Simulation summary

PrSeF in P4/nmm
functional: r²SCAN
volume per atom: 19.7 Å³ per atom

Hf2Zr2As in P-3m1
functional: HSE06
volume per atom: 22.3 Å³ per atom

Ca2HgZnTe4 in R3m
functional: LDA
volume per atom: 35.3 Å³ per atom

ScMoN3 in Ama2
functional: PET-OMat-S (machine-learned potential)
volume per atom: 13.3 Å³ per atom

CsLiAg2Te2 in P-3m1
functional: PBEsol
volume per atom: 28.0 Å³ per atom

Pd4Ni in I4/mmm, uniaxial [110] strain of -1%
functional: MEAM (force field)
volume per atom: 14.1 Å³ per atom

VTeSe in P2/m
functional: BEEF-vdW
remark: doubtful: it relaxed to a cell whose proportions differ from the given one's by over 8%
volume per atom: 24.4 Å³ per atom

Ta2Si in P-3m1
functional: PBEsol
volume per atom: 17.2 Å³ per atom

ZnTe in P6422, +2.4% biaxial strain in the (11-20) plane
functional: SevenNet-0+D3(BJ) (machine-learned potential)
volume per atom: 25.9 Å³ per atom
experiment: unstrained ZnTe (F-43m): volume 28.22 Å³/atom (diffraction)

Ba2YAg5S6 in C2/m
functional: r²SCAN
volume per atom: 23.3 Å³ per atom

TiAg in Pmma, -1.2% biaxial strain in the (010) plane
functional: HSE03
volume per atom: 17.2 Å³ per atom
experiment: unstrained TiAg (P4/mmm): volume 17.17 Å³/atom (diffraction)

BeAg2GeTe3Se in P1, (001) in-plane biaxial strain of +3%
functional: HSE06
volume per atom: 27.7 Å³ per atom